Computed values

Formula; Space group; System; Method; Remark; Ionization potential [eV]; experimental value
lead tin selenide Pb2SnSe3; Immm; (100) surface plane, 4.3 Å film; r2SCAN; -; 4.91; -
rock-salt YN; Fm-3m; (001) surface plane, 14.6 Å film; HSE06@PBE; -; 3.94; -
yttrium hafnium oxide Y2Hf2O7; C2/m; (010) surface plane, 14.1 Å film; LDA; -; 5.73; -
portlandite (CaH2O2); -; freestanding sheet, 4 layers; HSE06@PBE; -; 6.20; -
ZrO2; Pnma; (010) surface, 5.1 Å film; PBE0@PBE; -; 7.31; -
orthorhombic NaO4Cl; Cmcm; (001) surface plane, 3.6 Å film; PW91; -; 7.15; -
gallium aluminum oxide GaAlO3; R3c; (11-20) surface plane, 7.3 Å film; HSE06@PBE; -; 8.38; -
ordered Hf0.5Ti0.5O2; Pc; (010) surface plane, 10.5 Å film; HSE06; -; 8.99; -
ScTaO4; I-4m2; (100) surface, 5.9 Å film; r2SCAN; -; 6.52; -
WMoS2Te2; Cm; sheet, 1 layer; PBE0@PBE; doubtful; 6.37; -
monoclinic LaTaO4; P21/c; (001) surface, 7.6 Å film; PBEsol; -; 5.58; -
alpha-quartz GeO2; P3221; (0001) surface plane, 5.7 Å film; PBEsol; -; 8.15; -
Mo2S3Se; P21/m; sheet, 1 layer; HSE06@PBE; doubtful; 5.66; -
ordered In0.8Al0.2P0.4As0.6; R3m; (11-20) surface plane, 8.5 Å film; PBE+D3(BJ); -; 5.02; -
B4N3P; R-3m; freestanding sheet, 2 layers; PBE+D3(BJ); -; 5.99; -
MgZnO2; I41/amd; (001) surface, 6.4 Å film; PBEsol; -; 4.52; -
antifluorite Na2S; Fm-3m; (111) surface, 7.5 Å film; r2SCAN; -; 4.17; -
rutile TiO2; P42/mnm; (001) surface plane, 7.4 Å film; r2SCAN; -; 5.95; ionisation energy 7.36 eV (single crystal, (001) face, photoelectron spectroscopy)
hexagonal CdSe; -; (11-20) surface plane, 6.5 Å film; BLYP+D3(BJ); -; 5.65; CdSe (P63mc): ionisation energy 6.62 eV (photoemission)
β-Ga2O3; C2/m; (100) surface, 18.2 Å film; r2SCAN; -; 7.39; -
ordered Sb2Se1.5Te1.5; C2/m; (010) surface plane, 4.2 Å film; HSE06; -; 5.59; -
BN; F-43m; (110) surface plane, 5.1 Å film; rSCAN; -; 6.81; -
copper aluminum telluride CuAlTe2; I-42d; (110) surface plane, 6.4 Å film; PBEsol; -; 5.12; -
Ag4GeCS6; Cm; (010) surface plane, 11.8 Å film; r2SCAN; -; 5.67; -
Ge; -; (311) surface plane, 8.7 Å film, hydrogen-capped; PBEsol; -; 4.70; -
stishovite (SiO2); P42/mnm; (110) surface plane, 5.9 Å film; PBE+D3(BJ); -; 7.94; SiO2 (amorphous): ionisation energy 9.4 eV
Al5GaN6; P31m; (10-10) surface, 14.1 Å film; LDA; -; 6.10; -
ordered Ga0.5In0.5As0.5Sb0.5; R3m; (11-20) surface plane, 4.4 Å film; PBE; -; 5.03; -
double perovskite Ba2YTaO6; Fm-3m; (110) surface plane, 9.0 Å film; r2SCAN; -; 5.49; -
lead tin telluride PbSn4Te5; I4/mmm; (110) surface plane, 12.9 Å film; HSE06; -; 4.38; -
zinc-blende Si0.5Ge0.5; F-43m; (110) surface plane, 7.9 Å film, hydrogen-capped; WC; -; 4.56; -
SnSiO4; Cmmm; (010) surface, 9.8 Å film; PBEsol+D3(BJ); -; 7.05; -